Calculated properties

1. MgCo6Si6 (#191): DFT (PBEsol) volume per atom 12 A^3/atom
2. Cd3Hg2SeTe4 (#119): SevenNet-0 (machine-learned potential) volume per atom 35 A^3/atom
3. KInGa2 (#225): MACE-MPA-0 (machine-learned potential) volume per atom 25 A^3/atom
4. MnP-type nickel monogermanide: SevenNet-l3i5 (machine-learned potential) volume per atom 14 A^3/atom [experiment: volume = 13.40 Å³/atom (diffraction)]
5. SnBiSbS4 (#160): DFT-LDA volume per atom 24 A^3/atom
6. Ba4F4ICl3 (#107): DFT (PBE) volume per atom 25 A^3/atom
7. ScInGaAlSe6 (#146): PET-OMAD-S (machine-learned potential) volume per atom 23 A^3/atom
8. tin(II) sulfide (SnS) (#62): PET-OMat-S (machine-learned potential) volume per atom 26 A^3/atom [experiment: volume = 24.19 Å³/atom (diffraction)]
9. In2Ga3AlAs3P3 (#1): DFT-LDA volume per atom 23 A^3/atom
10. carrollite (copper cobalt sulfide): DFT (PBE) volume per atom 15 A^3/atom [experiment: volume = 15.14 Å³/atom (diffraction)]
11. C49 titanium disilicide: MACE-MPA-0 (machine-learned potential) volume per atom 14 A^3/atom [experiment: TiSi2 (Fddd): volume = 14.14 Å³/atom (diffraction)]
12. ordered Cd0.5Hg0.5Te (#156): MACE-MPA-0 (machine-learned potential) volume per atom 37 A^3/atom